DFT results

| formula | space group | experiment | method | volume per atom [Å^3/atom] |
|---|---|---|---|---|
| Ni1 Sb2 Tb1 | P4/nmm | - | r2SCAN meta-GGA | 22 |
| PrCo4B4 | P42/n | - | r2SCAN meta-GGA | 10 |
| CaLu3O2N2 | P4/mmm | - | DFT (PBE) | 13 |
| Au1 Rh1 Zn2 | Pmmm | - | r2SCAN meta-GGA | 14 |
| Al1 Rh2 Si1 | P4/mmm | - | r2SCAN meta-GGA | 13 |
| Heusler Co$_{2}$VSi | - | - | r2SCAN meta-GGA | 11 |
| CsAlSiO4 | P31c | CsAlSiO4 (Pna21): volume 16.22 Å³/atom (diffraction) | r2SCAN meta-GGA | 16 |
| Ir1 Nd1 Si3 | I4mm | - | r2SCAN meta-GGA | 18 |